Computed values

HgCuAs (space group P4/nmm), under 6 GPa
functional: vdW-DF-C09
calculated band gap: 0.00 eV

RhCuAl$_{4}$ (space group P4/mmm), under 2.5 GPa
functional: WC
density of states within about 0.2 eV of the Fermi level: 0.459 states/eV per atom

CuAsTe$_{2}$ (space group P$\bar{4}$m2)
functional: LDA
remark: doubtful: it includes the strain energy of another functional's geometry
formation energy: 0.13 eV/atom

nickel monosilicide (NiSi) (space group Pmmn), -1.2% (100) biaxial strain
functional: PBEsol
remark: without LO-TO splitting
highest zone-center phonon frequency: 432 cm-1
expt.: NiSi (Pnma): highest zone-centre phonon = 398 cm⁻¹ (film, Raman scattering at room temperature)

W$_{2}$TeO$_{9}$ (space group Imma), Imma chemical order, 67% hetero-pairs
functional: PBE
energy relative to the Cmmm order: -11.08 meV/atom

PbCdSTe (space group Pmm2)
functional: revPBE
remark: doubtful
density of states within about 0.2 eV of the Fermi level: 0.188 states/eV per atom

ordered SrZr$_{0.5}$Ti$_{0.5}$O$_{3}$ (space group P4/mmm), under 6 GPa
functional: PBE
volume: 12.9 Å³/atom

BeZn$_{4}$Te$_{5}$ (space group I$\bar{4}$m2)
functional: LAK
remark: doubtful: it includes the strain energy of another functional's geometry
formation energy: -0.55 eV/atom